First-principles data

* TiMnAlGa (I4/mmm): HSE06 hybrid DFT (remark: doubtful) average volume per atom 16 Å³ per atom
* RhCo3 (Pm-3m, cubic): GGA-PBEsol average volume per atom 11 Å³ per atom
* IBrCl2 (P-1, triclinic), under an applied pressure of 4 GPa: r2SCAN+D3(BJ) average volume per atom 26 Å³ per atom
* C2ClNO (P-1), at 3 GPa: PBEsol+D3(BJ) average volume per atom 14 Å³ per atom
* SiI4 (I-42m, tetragonal): r2SCAN+D3(BJ) average volume per atom 44 Å³ per atom [observed: SiI4 (Pa-3): volume = 42.98 Å³/atom (diffraction)]
* Al2CuZr (P4/mmm, tetragonal): GGA-PBEsol average volume per atom 16 Å³ per atom
* InCuPd2 (P4/mmm, tetragonal): GGA-PBEsol average volume per atom 15 Å³ per atom
* rutile MgF2 (P42/mnm): GGA-PBEsol average volume per atom 11 Å³ per atom [observed: volume = 10.87 Å³/atom (diffraction)]
* SnGe5N8 (F-43m, cubic), (001) plane strained biaxially by -0.8%: GGA-PBEsol average volume per atom 10 Å³ per atom
* IrPdSi (F-43m): SOGGA average volume per atom 15 Å³ per atom
* ZnBeGe2N4 (I-4, tetragonal), under an applied pressure of 3 GPa: r2SCAN meta-GGA average volume per atom 10 Å³ per atom
* Zn3BeTe4 (I-42m, tetragonal): WC average volume per atom 26 Å³ per atom
* Ti2GeN (P6_3/mmc, hexagonal): PET-OMat-S (machine-learned potential) average volume per atom 13 Å³ per atom
* Zr4ZnAg3In4 (Imm2): HSE06 hybrid DFT average volume per atom 20 Å³ per atom
* Ca2AuN (R3m): PET-OMAD-S (machine-learned potential) average volume per atom 19 Å³ per atom [observed: Ca2AuN (Cmcm): volume = 19.89 Å³/atom (diffraction)]
* ScGaAlN3 (P3m1), -0.75% biaxial strain in the (0001) plane: r2SCAN meta-GGA average volume per atom 10 Å³ per atom
* NiAs-type TiSe (P6_3/mmc, hexagonal), (11-20) plane strained biaxially by +2%: vdW-DF3-opt1 average volume per atom 17 Å³ per atom [observed: unstrained TiSe (P63/mmc): volume = 17.06 Å³/atom (diffraction)]
* MgNaN (Ama2): PET-MAD-S 1.6 (machine-learned potential) average volume per atom 17 Å³ per atom
* MoTaSe2Te2 (P3m1, trigonal), (0001) plane strained biaxially by +0.8%: BEEF-vdW average volume per atom 26 Å³ per atom
* As2O3 (P31c, trigonal), under an applied pressure of 10 GPa: r2SCAN meta-GGA average volume per atom 12 Å³ per atom [observed: As2O3 (P21/c) at ambient pressure: volume = 15.41 Å³/atom (diffraction)]
* InZr2N MAX phase, (0001) plane strained biaxially by +1.5%: r2SCAN+SOC average volume per atom 18 Å³ per atom
* Al2InSc2N5 (R-3m, rhombohedral): GGA-PBEsol average volume per atom 10 Å³ per atom
* RhRu2 (I4/mmm, tetragonal): WC average volume per atom 14 Å³ per atom
* ZnPbP2 (I-42d), +1% biaxial strain in the (001) plane: PET-OMat-S+D3(BJ) (machine-learned potential) average volume per atom 24 Å³ per atom
* AlN (Fm-3m, cubic), (001) plane strained biaxially by +1.2%: SCAN+rVV10 average volume per atom 8 Å³ per atom [observed: unstrained AlN (P63mc): volume = 10.43 Å³/atom (diffraction)]
* ZnMgO2 (P-6m2, hexagonal), under an applied pressure of 8 GPa: r2SCAN meta-GGA average volume per atom 11 Å³ per atom
* ZnSe (I4/m, tetragonal): vdW-DF3-opt2 average volume per atom 27 Å³ per atom [observed: ZnSe (F-43m): volume = 22.76 Å³/atom (diffraction)]
* ZnP2 (Pna2_1, orthorhombic): HSEsol+SOC average volume per atom 19 Å³ per atom [observed: ZnP2 (P41212): volume = 19.99 Å³/atom (diffraction)]
* Be4Si3CN8 (C2, monoclinic), under uniaxial strain of -1.2% in the [001] direction: GGA-PBEsol average volume per atom 8 Å³ per atom
* WNiTe (P3m1, trigonal): r2SCAN+rVV10 average volume per atom 17 Å³ per atom
* CdI2-type SiS2 (P-3m1), +0.5% uniaxial strain along [11-20]: optB88-vdW average volume per atom 19 Å³ per atom [observed: unstrained SiS2 (I-42d): volume = 21.34 Å³/atom (diffraction)]
* ZrCuSe2 (P-3m1, trigonal): HSE06 hybrid DFT average volume per atom 19 Å³ per atom